First-principles data

HgZnTe$_{2}$ (R3m), Au-on-Zn substitution, 1 in every 7 substituted by PBEsol+D3 -> calculated occupied-unoccupied gap 0.000 eV
Tl2O (R-3m), sheet, 2 layers by HSE03 -> calculated band gap E$_{g}$ 1.2 eV
TaNb2C3 (P-3m1), (10-10) surface, 5.5 Å film by GGA-PBE -> surface energy 3.1 J/m2
W2Cr2P3N (P3m1) by GGA-PBE -> V/N 13 Å^3/atom
Y$_{2}$TaNbO$_{8}$ (P1) by DFT-LDA (remark: doubtful: it includes the strain energy of another functional's geometry) -> formation energy -3.5 eV/atom
orthorhombic As, neutral As self-interstitial, cell size N$_{atoms}$ = 24 by DFT-LDA -> DOS near E$_{F}$ (about ±0.4 eV) 0.263 states/eV per atom
Ni$_{3}$Sn$_{3}$Bi (Cm) by DFT-LDA -> DOS near E$_{F}$ (about ±0.2 eV) 0.461 states/eV per atom
Au$_{2}$PbP$_{2}$ (Cmcm), neutral Au on the Pb site, cell size N$_{atoms}$ = 30 by GGA-PBEsol -> DOS near E$_{F}$ (about ±0.4 eV) 0.310 states/eV per atom
Sc2GaAlN4 (P4/mmm), (110) surface, 8.7 Å film by MACE-MPA-0 (machine-learned potential) -> surface energy 0.9 J/m2
CsKSiF$_{6}$ (F-43m) by GGA-PBEsol -> ρ 3.323 g/cm^3, mean NN distance 2.016 Å, lattice parameter a 8.563 Å, mean bond length at the Cs site for 12-fold coordination 3.057 Å, mean bond length at the K site for 12-fold coordination 3.057 Å
V (Im-3m), neutral C at an interstitial site, cell size N$_{atoms}$ = 32 by LAK -> DOS near E$_{F}$ (about ±0.4 eV) 1.324 states/eV per atom
SnGe (P3m1), neutral Ge vacancy (next to 3 Ge and 1 Sn), cell size N$_{atoms}$ = 32 by GGA-PBE -> mean radial displacement of the defect's first coordination shell (positive outward) -0.532 Å, maximum change in position of a host atom 2.072 Å
WAsBr (P6$_{3}$mc) by optB88-vdW -> calculated lowest direct bandgap 0.983 eV
MnP-type CrP, (100)-oriented surface, film 10.6 angstroms in thickness by GGA-PBE (remark: doubtful) -> DOS near E$_{F}$ (about ±0.2 eV) 0.967 states/eV per atom
NaLiAl$_{2}$O$_{4}$ (C2/m), (010)-oriented surface, film 5.7 angstroms in thickness by GGA-PBE -> calculated lowest direct bandgap 3.584 eV
Cd3ZnS2Se2 (Pm), In substituting for Cd (site 3 of 3), 1 in 12 by WC (remark: doubtful: it includes the strain energy of another functional's geometry) -> ΔE$_{sub}$ 0.8 eV
LaGa$_{6}$ (P4/nbm) by DFT-LDA (remark: doubtful: it includes the strain energy of another functional's geometry) -> formation energy -0.4 eV/atom
orthorhombic GeSe, two-dimensional structure, 1 ML by r²SCAN -> calculated band gap E$_{g}$ 1.3 eV [experiment: GeSe (Pnma): band gap 1.26 eV (nanostructure, 4 layers, diffuse reflectance)]
FeCoN (Pmn2$_{1}$) by PET-OMat-S (machine-learned potential) -> G$_{VRH}$ 101.9 GPa, aggregate Young's modulus Y (VRH) 265.5 GPa
HfGeO$_{4}$ (Cmmm), neutral H at an interstitial site, cell size N$_{atoms}$ = 24 by DFT-LDA -> calculated max. energy gap near E$_{F}$ 1.752 eV, calculated occupied-unoccupied gap 0.000 eV
IrPd$_{2}$NiGe$_{2}$ (P-4m2), (001)-oriented surface, film 19.3 angstroms in thickness by DFT-LDA -> work function φ 4.9 eV
TiSi (Fm-3m), (110) surface, 5.3 Å film by GGA-PBE -> DOS near E$_{F}$ (about ±0.2 eV) 0.795 states/eV per atom
HfVO$_{4}$ (P2$_{1}$), (001)-oriented surface, film 14.9 angstroms in thickness by DFT-LDA -> calculated band gap E$_{g}$ 0.0 eV
HfZr$_{2}$S$_{6}$ (P-3m1), (11-20)-oriented surface, film 9.4 angstroms in thickness by r2SCAN+rVV10 (remark: doubtful: it includes the strain energy of another functional's geometry) -> surface energy 0.1 J/m2